- cubic Ra2Sn (No. 225): HISS+SOC calculated largest gap near E_F 0.311 eV, calculated occupied-unoccupied gap 0.311 eV
- monoclinic In7P6As (No. 8), Sb atom occupying a P lattice site (site 6 of 6), 8.33% Sb doping: DD-r²SCANH calculated largest gap near E_F 1.168 eV, calculated occupied-unoccupied gap 1.168 eV
- K3HWOS4 (Pmn21), V substituting for W, 1 in 4: CAM-B3LYP (remark: doubtful) calculated largest gap near E_F 3.816 eV
- monoclinic Ca2CrNbO6 (No. 14), neutral Nb-on-Ca antisite, cell size N_atoms = 40: r²SCAN (remark: not the ground state) calculated largest gap near E_F 1.079 eV, calculated occupied-unoccupied gap 0.314 eV
- RbMgBi (P4/nmm): evGW0@PBEsol calculated largest gap near E_F 0.715 eV, calculated occupied-unoccupied gap 0.715 eV
- triclinic HgI2Cl (No. 1): r²SCAN+D4 calculated largest gap near E_F 2.087 eV, calculated occupied-unoccupied gap 2.087 eV
- Li2LaBiSe4 (P2/m): PBEsol calculated largest gap near E_F 1.325 eV, calculated occupied-unoccupied gap 1.325 eV
- rhombohedral Sb2Se2Te (No. 160), P atom occupying a Se lattice site (6-fold site), 1 in every 14 substituted: HSE06+D3(BJ) calculated largest gap near E_F 0.511 eV, calculated occupied-unoccupied gap 0.000 eV
- zinc-blende GaP (F-43m), Se substituting for Ga, 6.25% Se: PBEsol calculated largest gap near E_F 0.470 eV, calculated occupied-unoccupied gap 0.132 eV [measured: undoped GaP (zincblende, F-43m): band gap = 2.25 eV (indirect)]
- tetragonal KTaN2 (No. 122), neutral K vacancy, cell size N_atoms = 32: r²SCAN+D3(BJ)-ATM (remark: doubtful: the moment doesn't fit the electron count, so bands are partly filled on this k-mesh) calculated largest gap near E_F 3.055 eV, calculated occupied-unoccupied gap 0.000 eV [measured: undoped KTaN2 (Pbca): band gap = 2.5 eV (powder, diffuse reflectance)]
- orthorhombic Cu2HgSiS4 (No. 31), Sn atom occupying a Hg lattice site, 1 in every 4 substituted: HSE06 calculated largest gap near E_F 1.675 eV, calculated occupied-unoccupied gap 1.675 eV
- Pb3O4 (P42/mbc), Rh substituting for Pb (6-fold site), 1 in 12: r²SCAN calculated largest gap near E_F 0.657 eV, calculated occupied-unoccupied gap 0.125 eV [measured: undoped Pb3O4 (P42/mbc): band gap = 2.1 eV (powder, optical)]
- rhombohedral Rb2ScAgF6 (No. 148): HSE06 calculated largest gap near E_F 5.365 eV, calculated occupied-unoccupied gap 5.365 eV
- monoclinic AsNbO4 (No. 7), neutral As-on-Nb antisite, cell size N_atoms = 24: DD-r²SCANH calculated largest gap near E_F 3.566 eV, calculated occupied-unoccupied gap 3.566 eV
- LiNbO3-type MgTiO3: TASK calculated largest gap near E_F 4.386 eV, calculated occupied-unoccupied gap 4.386 eV [measured: MgTiO3 (R-3): band gap = 3.7 eV (298 K)]
- monoclinic Cu2Al2S3Se (No. 5): HSEsol calculated largest gap near E_F 2.785 eV, calculated occupied-unoccupied gap 2.785 eV
- trigonal InGa3P2As2 (No. 156): HSE06 calculated largest gap near E_F 1.409 eV, calculated occupied-unoccupied gap 1.409 eV
- orthorhombic BaCaZnTe3 (No. 63), neutral Zn vacancy, cell size N_atoms = 36: HSE06 calculated largest gap near E_F 1.402 eV, calculated occupied-unoccupied gap 0.000 eV, maximum local spin moment 0.540 μ_B
- monoclinic H4FeO2Br2 (No. 12), Cr atom occupying a Fe lattice site, 1 in every 5 substituted: HSE06 (remark: doubtful) calculated largest gap near E_F 2.589 eV
- WMo3S4Te4 (Pmm2): r²SCAN+rVV10 calculated largest gap near E_F 0.784 eV, calculated occupied-unoccupied gap 0.784 eV
- Mg3VO4 (P2/c), neutral O vacancy (next to 4 Mg and 2 V), 32-atom cell: HSE06 calculated largest gap near E_F 3.389 eV, calculated occupied-unoccupied gap 3.389 eV, M_tot per cell 0.000 μ_B, maximum local spin moment 2.586 μ_B
- rhombohedral CsClF6 (No. 166), Br atom occupying a Cl lattice site, 1 in every 4 substituted: HSE06 calculated largest gap near E_F 4.375 eV, calculated occupied-unoccupied gap 4.375 eV
- monoclinic Cu2Al2Se3Te (No. 5), Bi atom occupying a Se lattice site (site 2 of 2), 1 in every 12 substituted: MS0 calculated largest gap near E_F 1.034 eV, calculated occupied-unoccupied gap 0.000 eV
- monoclinic CuTaO3 (No. 12): M08-HX calculated largest gap near E_F 6.016 eV, calculated occupied-unoccupied gap 6.016 eV [measured: CuTaO3 (R-3c): band gap = 2.23 eV (powder, diffuse reflectance)]
- alpha-SrTa2O6: GW (G₀W₀@r²SCAN) calculated largest gap near E_F 4.998 eV, calculated occupied-unoccupied gap 4.998 eV [measured: band gap = 4.4 eV (powder, diffuse-reflection absorption spectroscopy)]
- β′-MoO3, Zn atom occupying a Mo lattice site (site 2 of 2), 1 in every 8 substituted: HSE06 calculated largest gap near E_F 1.600 eV, calculated occupied-unoccupied gap 1.600 eV, M_tot per cell 4 μ_B, maximum local spin moment 1.638 μ_B [measured: undoped MoO3 (Pnma): band gap = 2.9 eV]
- monoclinic Al5P2As3 (No. 5), Se atom occupying an As lattice site (site 1 of 2), 8.33% Se doping: rev-vdW-DF2 calculated largest gap near E_F 1.560 eV, calculated occupied-unoccupied gap 0.000 eV
- tetragonal InGa2AlAs4 (No. 121): SCAN0 calculated largest gap near E_F 2.022 eV, calculated occupied-unoccupied gap 2.022 eV
- trigonal MnS2O6F2 (No. 147), neutral Mn-on-S antisite, cell size N_atoms = 33: HSE12 calculated largest gap near E_F 1.586 eV, calculated occupied-unoccupied gap 0.869 eV, M_tot per cell 16 μ_B, maximum local spin moment 4.453 μ_B
- trigonal LaF3 (No. 165): B3PW91 calculated largest gap near E_F 9.772 eV, calculated occupied-unoccupied gap 9.772 eV [measured: band gap = 9.7 eV]
- monoclinic SrHfP2O8 (No. 12): BLYP calculated largest gap near E_F 4.704 eV, calculated occupied-unoccupied gap 4.704 eV
- ScIn3S6 (P21/m): optPBE-vdW calculated largest gap near E_F 1.179 eV, calculated occupied-unoccupied gap 1.179 eV